[AM05] NbW4Mo in C2/m, no. 12: density of states N(E) averaged over approximately E_F ± 0.2 eV = 0.403 states/eV per atom
[DFT-HSE06] Hf2Zr2CN3 in Pmmm: density of states N(E) averaged over approximately E_F ± 0.2 eV = 0.243 states/eV per atom
[DFT (LDA)] Zr2PdIn in P4/mmm, no. 123: density of states N(E) averaged over approximately E_F ± 0.2 eV = 0.766 states/eV per atom, mean magnitude of the group velocity on the Fermi surface = 3.757 10⁵ m/s
[SG4] PdPtNi2GeSi in P4mm, -0.8% uniaxial strain along [110]: density of states N(E) averaged over approximately E_F ± 0.2 eV = 0.177 states/eV per atom, E_strained − E_unstrained = 0.666 meV/atom, uniaxial stress σ (positive in tension) = -2.036 GPa
[DFT-r2SCAN] TiAlC2 in P4/mmm, no. 123: density of states N(E) averaged over approximately E_F ± 0.2 eV = 0.517 states/eV per atom, mean magnitude of the group velocity on the Fermi surface = 4.447 10⁵ m/s, VRH shear modulus G = 116.2 GPa, VRH-averaged elastic modulus E = 297.8 GPa, elastic modulus C11 = 387.0 GPa, elastic modulus C12 = 173.0 GPa
[DFT-PBEsol] SnSi5 in P3m1, no. 156, using the GeSi5 cell parameters: density of states N(E) averaged over approximately E_F ± 0.2 eV = 0.122 states/eV per atom
[SCAN] CSi3 in P-3m1: density of states N(E) averaged over approximately E_F ± 0.2 eV = 0.153 states/eV per atom
[AM05] Ta3Ni in Pm-3n, no. 223: density of states N(E) averaged over approximately E_F ± 0.2 eV = 0.989 states/eV per atom
[r²SCAN+D3(BJ)] HfNb3N4 in I4/mmm, no. 139: density of states N(E) averaged over approximately E_F ± 0.2 eV = 0.455 states/eV per atom
[DFT-HSE06] ZnAl in R-3m: density of states N(E) averaged over approximately E_F ± 0.2 eV = 0.257 states/eV per atom
[DFT-PBEsol] NbCu2 in Immm: density of states N(E) averaged over approximately E_F ± 0.2 eV = 0.546 states/eV per atom, mean magnitude of the group velocity on the Fermi surface = 3.972 10⁵ m/s, direction-averaged Drude plasma frequency = 5.261 eV, ρ × λ (directional average) = 11.49 10⁻¹⁶ Ω m²
[r²SCAN+rVV10] V2Ru3Zn in P4/mmm, no. 123: density of states N(E) averaged over approximately E_F ± 0.2 eV = 0.608 states/eV per atom
[DFT-PBEsol] Sc2HfCu in P4/mmm, no. 123, -0.5% [001] uniaxial strain: density of states N(E) averaged over approximately E_F ± 0.2 eV = 1.026 states/eV per atom, mean magnitude of the group velocity on the Fermi surface = 2.779 10⁵ m/s, E_strained − E_unstrained = 0.191 meV/atom, uniaxial stress σ (positive in tension) = -0.397 GPa
[WC] V4AuCuC2 in P-6m2: density of states N(E) averaged over approximately E_F ± 0.2 eV = 0.693 states/eV per atom
[DFT (LDA)] MoGeC2 in P3m1, no. 156: density of states N(E) averaged over approximately E_F ± 0.2 eV = 0.414 states/eV per atom
[SCAN] Ta3Ti2CN4 in P-6m2, no. 187: density of states N(E) averaged over approximately E_F ± 0.2 eV = 0.327 states/eV per atom, spin polarisation in the vicinity of the Fermi level = 45.20 %, maximum local spin moment = 0.512 Bohr magnetons
[DFT-PBEsol] Ti6PtTe2 in P-62m, no. 189: density of states N(E) averaged over approximately E_F ± 0.2 eV = 0.733 states/eV per atom, VRH shear modulus G = 57.57 GPa, VRH-averaged elastic modulus E = 151.4 GPa, elastic modulus C11 = 220.0 GPa, elastic modulus C12 = 113.6 GPa, elastic modulus C13 = 93.69 GPa
[r²SCAN+SOC] Pt2Cu5Ni in I4/mmm, +2% biaxial strain in the (100) plane, other dimensions held (remark: doubtful: the average over energy may be far from the value at the Fermi level itself, and can even change the other way): density of states N(E) averaged over approximately E_F ± 0.2 eV = 0.712 states/eV per atom
[DFT-PBEsol] ZrAuGe2 in P4/nmm: density of states N(E) averaged over approximately E_F ± 0.2 eV = 0.418 states/eV per atom, VRH shear modulus G = 59.17 GPa, VRH-averaged elastic modulus E = 154.1 GPa, elastic modulus C11 = 194.3 GPa, elastic modulus C12 = 115.8 GPa, elastic modulus C13 = 93.15 GPa
[DFT-r2SCAN] RhAl3 in Cmcm, no. 63: density of states N(E) averaged over approximately E_F ± 0.2 eV = 0.341 states/eV per atom
[DFT-PBEsol] dititanium oxide in Pnnm, no. 58, using the Zr2O cell parameters: density of states N(E) averaged over approximately E_F ± 0.2 eV = 0.620 states/eV per atom, direction-averaged Drude plasma frequency = 2.837 eV, ρ × λ (directional average) = 18.43 10⁻¹⁶ Ω m²
[DFT-r2SCAN] MgCo5 in P-62m, on the lattice of MgRh5: density of states N(E) averaged over approximately E_F ± 0.2 eV = 0.889 states/eV per atom, spin polarisation in the vicinity of the Fermi level = -68.32 %
[rev-vdW-DF2] FeNi3Al4 in P4/mmm, no. 123, (100) in-plane biaxial strain of -2.4%: density of states N(E) averaged over approximately E_F ± 0.2 eV = 0.638 states/eV per atom, E_strained − E_unstrained = 9.397 meV/atom, mean in-plane normal stress in the tension-positive convention = -4.963 GPa
[AM05] NiPt in P4/mmm, no. 123, using the RuPt cell parameters: density of states N(E) averaged over approximately E_F ± 0.2 eV = 1.671 states/eV per atom, mean magnitude of the group velocity on the Fermi surface = 3.011 10⁵ m/s, spin polarisation in the vicinity of the Fermi level = -65.86 %, maximum local spin moment = 0.796 Bohr magnetons; vs lab value: unstrained Ni0.5Pt0.5 (alloy, Fm-3m): ordered moment 0.28 μB (for Ni, magnetic diffuse neutron scattering)